Computed values

formula  symmetry  system  theory  result  expt.
rhombohedral yttrium oxyfluoride  R-3m  -  PBEsol  unit-cell edge length a 3.774 angstrom; unit-cell parameter c 18.82 angstrom; ρ 5.317 g cm⁻³; mean nearest-neighbour (NN) spacing 2.305 angstrom; avg. distance from Y to its 8 NNs 2.334 angstrom  a = 3.797, c = 18.89 Å (rhombohedral, hexagonal axes, stoichiometric), density 5.23 g/cm³ (rhombohedral, powder, X-ray density, X-ray diffraction)
InCu<sub>3</sub>O<sub>2</sub>  R-3m  -  PBEsol  unit-cell edge length a 5.733 angstrom; ρ 6.069 g cm⁻³; mean nearest-neighbour (NN) spacing 1.936 angstrom  -
CdZn4Se3Te2  Imm2  -  r2SCAN  unit-cell edge length a 4.185 angstrom; unit-cell edge length b 4.206 angstrom; unit-cell parameter c 29.73 angstrom; ρ 5.496 g cm⁻³; mean nearest-neighbour (NN) spacing 2.531 angstrom  -
strontium zinc oxide (SrZnO<sub>2</sub>)  Pnma  at 4 GPa  HSE06  unit-cell edge length a 5.757 angstrom; unit-cell edge length b 3.302 angstrom; unit-cell parameter c 11.19 angstrom; ρ 5.780 g cm⁻³; mean nearest-neighbour (NN) spacing 2.094 angstrom; smallest first-neighbour distance of zinc 1.936 angstrom  SrZnO2 (Pnma): a = 5.84, b = 3.35, c = 11.37 Å (diffraction, on the paper's own axes)
1T-silicon ditelluride  -  +2.4% biaxial strain in the (0001) plane  r2SCAN+rVV10  unit-cell edge length a 3.876 angstrom; unit-cell parameter c 6.613 angstrom; ρ 5.468 g cm⁻³; mean nearest-neighbour (NN) spacing 2.743 angstrom; smallest first-neighbour distance of silicon 2.743 angstrom; maximum first-shell Si–neighbour separation r<sub>max</sub> 2.743 angstrom  unstrained SiTe2 (CdI2 type, P-3m1): density 4.39 g/cm³ (pycnometry)
SnGeSTe  R3m  +0.8% biaxial strain in the (0001) plane  PBEsol  unit-cell edge length a 4.141 angstrom; unit-cell parameter c 20.33 angstrom; ρ 5.790 g cm⁻³; mean nearest-neighbour (NN) spacing 2.797 angstrom; smallest first-neighbour distance of sulfur 2.752 angstrom; maximum first-shell S–neighbour separation r<sub>max</sub> 2.915 angstrom  -
HgSbAs  P3m1  -  r2SCAN  unit-cell edge length a 4.001 angstrom; unit-cell parameter c 5.889 angstrom; ρ 8.080 g cm⁻³; mean nearest-neighbour (NN) spacing 2.869 angstrom  -
In4AlAs5  I-4m2  -  r2SCAN  unit-cell edge length a 4.256 angstrom; unit-cell parameter c 30.09 angstrom; ρ 5.244 g cm⁻³; mean nearest-neighbour (NN) spacing 2.592 angstrom  -
InSnSb  P6<sub>3</sub>mc  -2.4% uniaxial strain along [0001]  r2SCAN  unit-cell edge length a 4.343 angstrom; unit-cell parameter c 10.90 angstrom; ρ 6.624 g cm⁻³; mean nearest-neighbour (NN) spacing 3.047 angstrom; smallest first-neighbour distance of indium 3.117 angstrom; maximum first-shell In–neighbour separation r<sub>max</sub> 3.166 angstrom  -
A15 triniobium tin  -  +2% uniaxial strain along [111]  r2SCAN  unit-cell edge length a 5.311 angstrom; ρ 8.818 g cm⁻³; mean nearest-neighbour (NN) spacing 2.734 angstrom; smallest first-neighbour distance of niobium 2.657 angstrom; maximum first-shell Nb–neighbour separation r<sub>max</sub> 3.327 angstrom; ⟨ε<sub>⊥</sub>⟩ -0.830 %  unstrained Nb3Sn (A15, Pm-3n): a = 5.289 Å (stoichiometric composition); unstrained Nb3Sn (Cr3Si type, Pm-3n): density 8.95 g/cm³
MnFe<sub>2</sub>ZnN  P4/mmm  +1% biaxial strain in the (110) plane  r2SCAN  unit-cell edge length a 3.776 angstrom; unit-cell parameter c 4.057 angstrom; ρ 7.063 g cm⁻³; mean nearest-neighbour (NN) spacing 2.068 angstrom; strain along the (110) plane normal -0.706 %  -
Zr<sub>3</sub>S<sub>3</sub>Se<sub>2</sub>Te  P3m1  -  r2SCAN+rVV10  unit-cell edge length a 3.756 angstrom; unit-cell parameter c 18.44 angstrom; ρ 4.833 g cm⁻³; mean nearest-neighbour (NN) spacing 2.644 angstrom  -
Mg2HfZr7Zn2  I4mm  -  r2SCAN  unit-cell edge length a 4.552 angstrom; unit-cell parameter c 25.19 angstrom; ρ 6.340 g cm⁻³; mean nearest-neighbour (NN) spacing 3.023 angstrom; smallest first-neighbour distance of hafnium 2.890 angstrom; maximum first-shell Hf–neighbour separation r<sub>max</sub> 3.219 angstrom  -
MoCo<sub>2</sub>  Immm  -  r2SCAN  unit-cell edge length a 2.595 angstrom; unit-cell edge length b 3.660 angstrom; unit-cell parameter c 7.764 angstrom; ρ 9.629 g cm⁻³; mean nearest-neighbour (NN) spacing 2.539 angstrom; smallest first-neighbour distance of cobalt 2.539 angstrom  -
TiSiC<sub>2</sub>  P-4m2  -  r2SCAN  unit-cell edge length a 3.190 angstrom; unit-cell parameter c 4.619 angstrom; ρ 3.532 g cm⁻³; mean nearest-neighbour (NN) spacing 1.942 angstrom; smallest first-neighbour distance of titanium 2.029 angstrom; maximum first-shell Ti–neighbour separation r<sub>max</sub> 2.029 angstrom  -
FeTaTe<sub>3</sub>  P2<sub>1</sub>/m  -  r2SCAN+D3(BJ)  unit-cell edge length a 7.538 angstrom; unit-cell edge length b 3.640 angstrom; unit-cell parameter c 10.04 angstrom; ρ 7.945 g cm⁻³; mean nearest-neighbour (NN) spacing 2.671 angstrom; interaxial angle β in the conventional cell 109.9 deg  -
KRhSe<sub>2</sub>  R3m  -  HSE06  unit-cell edge length a 3.820 angstrom; unit-cell parameter c 21.72 angstrom; ρ 5.444 g cm⁻³; mean nearest-neighbour (NN) spacing 2.697 angstrom; smallest first-neighbour distance of selenium 2.516 angstrom; maximum first-shell Se–neighbour separation r<sub>max</sub> 2.519 angstrom  -
SnSi3  R-3m  +1.5% biaxial strain in the (0001) plane  r2SCAN  unit-cell edge length a 4.107 angstrom; unit-cell parameter c 39.60 angstrom; ρ 3.496 g cm⁻³; mean nearest-neighbour (NN) spacing 2.430 angstrom; smallest first-neighbour distance of silicon 2.349 angstrom; maximum first-shell Si–neighbour separation r<sub>max</sub> 2.608 angstrom  -
LiHfRhSi  F-43m  -  r2SCAN  unit-cell edge length a 6.115 angstrom; ρ 9.190 g cm⁻³; mean nearest-neighbour (NN) spacing 2.648 angstrom  -
InBiO<sub>4</sub>  Cmmm  -  r2SCAN  unit-cell edge length a 6.807 angstrom; unit-cell edge length b 7.062 angstrom; unit-cell parameter c 3.355 angstrom; ρ 7.985 g cm⁻³; mean nearest-neighbour (NN) spacing 2.107 angstrom  -
γ-gallium(II) selenide  -  -0.8% uniaxial strain along [11-20]  HSE06+D3  unit-cell edge length a 3.759 angstrom; unit-cell parameter c 24.56 angstrom; ρ 4.955 g cm⁻³; mean nearest-neighbour (NN) spacing 2.451 angstrom; smallest first-neighbour distance of selenium 2.452 angstrom; maximum first-shell Se–neighbour separation r<sub>max</sub> 2.459 angstrom  unstrained GaSe (3-layer polytype, R3m): a = 3.75, c = 24 Å; unstrained GaSe (hexagonal, layered): density 5.03 g/cm³
NbMo  Cmm2  -  r2SCAN  unit-cell edge length a 3.213 angstrom; unit-cell edge length b 4.584 angstrom; unit-cell parameter c 13.60 angstrom; ρ 9.391 g cm⁻³; mean nearest-neighbour (NN) spacing 2.740 angstrom  -
Cd3STe2  Imm2  -  HSE06  unit-cell edge length a 4.478 angstrom; unit-cell edge length b 13.47 angstrom; unit-cell parameter c 6.313 angstrom; ρ 5.448 g cm⁻³; mean nearest-neighbour (NN) spacing 2.651 angstrom; smallest first-neighbour distance of tellurium 2.819 angstrom  -
Ca3GeS4  Pmm2  -  HSE06  unit-cell edge length a 3.962 angstrom; unit-cell edge length b 11.33 angstrom; unit-cell parameter c 4.040 angstrom; ρ 2.941 g cm⁻³; mean nearest-neighbour (NN) spacing 2.743 angstrom  -